{"formula": "V₄C₂PS", "sg": "P6̄m2", "xc": "PBEsol", "formation enthalpy [eV/atom]": -0.83}
{"formula": "Zn2ScNO2", "sg": "Cmc21", "xc": "PBEsol", "formation enthalpy [eV/atom]": -1.65}
{"formula": "YAl₂", "sg": "I4/mmm", "xc": "PBEsol", "formation enthalpy [eV/atom]": -0.27, "expt.": "YAl2 (Fd-3m): formation enthalpy -160 kJ/mol (give or take 0.026, at 298 K, by high-temperature Calvet calorimetry)"}
{"formula": "WHf3Se8", "sg": "P-6m2", "xc": "rSCAN", "remark": "doubtful: it includes the strain energy of another functional's geometry", "formation enthalpy [eV/atom]": -1.12}
{"formula": "Ti₆Si₂C", "sg": "P6̄2m", "xc": "PBEsol", "formation enthalpy [eV/atom]": -0.72}
{"formula": "Fr4AgAu3S4", "sg": "C2/m", "xc": "PBEsol", "formation enthalpy [eV/atom]": -0.70}
{"formula": "NbOIBr₂", "sg": "C2", "xc": "SevenNet-l3i5+D3(BJ) (machine-learned potential)", "formation enthalpy [eV/atom]": -1.42}
{"formula": "high-cristobalite aluminium orthophosphate", "xc": "r2SCAN-L", "formation enthalpy [eV/atom]": -2.69, "expt.": "AlPO4 (phase not stated): formation enthalpy -1733.8 kJ/mol (single crystal, 298 K)"}